Formula & Space group & System & Functional & Remark & Result & lab value \\
\hline
Ba3SrTaNbO9 & P3m1 & - & GGA-PBEsol & - & formation energy -3.04 eV per atom & - \\
tetragonal barium iron tantalate & No. 123 & uniaxial strain ε = +1.2% along [100] & MACE-MPA-0 (machine-learned potential) & not the ground state & mean atomic volume 14.0 Å³/atom & - \\
hexagonal PbCdSe$_2$ (lead cadmium selenide) & No. 187 & - & rev-vdW-DF2 & - & mean atomic volume 34.9 Å³/atom & - \\
hexagonal Cd-Zn compound CdZn & No. 187 & - & PW91 & - & theoretical bandgap energy 0.00 eV & - \\
rutile TiO2 & P42/mnm & +1.5% biaxial strain in the (001) plane, other dimensions held & r²SCAN & - & theoretical minimum vertical band gap 2.217 eV & unstrained TiO2 (rutile, P42/mnm): smallest direct gap 3.2 eV \\
L10 NiCo & P4/mmm & - & WC & - & D(E) averaged from about 0.2 eV below to about 0.2 eV above E$_F$ 1.080 states/eV per atom; mean Fermi velocity ⟨v$_F$⟩ 3.423 10⁵ m/s; electron spin polarization in an energy window around E$_F$ -73.76 %; maximum spin magnetic moment on a single atom 1.770 μB & NiCo (alloy, Fm-3m): ordered moment 1.8 μB (for Co, neutron diffuse scattering) \\
hexagonal InGa$_2$As$_3$ (indium gallium arsenide) & No. 186 & - & PET-OMat-S (machine-learned potential) & - & elastic stiffness c44 27.04 GPa; Poisson's ratio ν$_H$ in the Hill approximation 0.256; theoretical Vickers hardness (H$_v$, empirical model) 4.762 GPa; polycrystalline P-wave velocity 4.323 km s⁻¹; transverse acoustic velocity v$_T$ in polycrystalline form 2.476 km s⁻¹; Θ$_D$ (elastic) 277.2 K & - \\
MgTiO3 & Pm-3m & - & MACE-MPA-0 (machine-learned potential) & - & lowest q = 0 optical phonon frequency ν$_{opt}$ (minus sign if imaginary) -212.4 cm-1 & - \\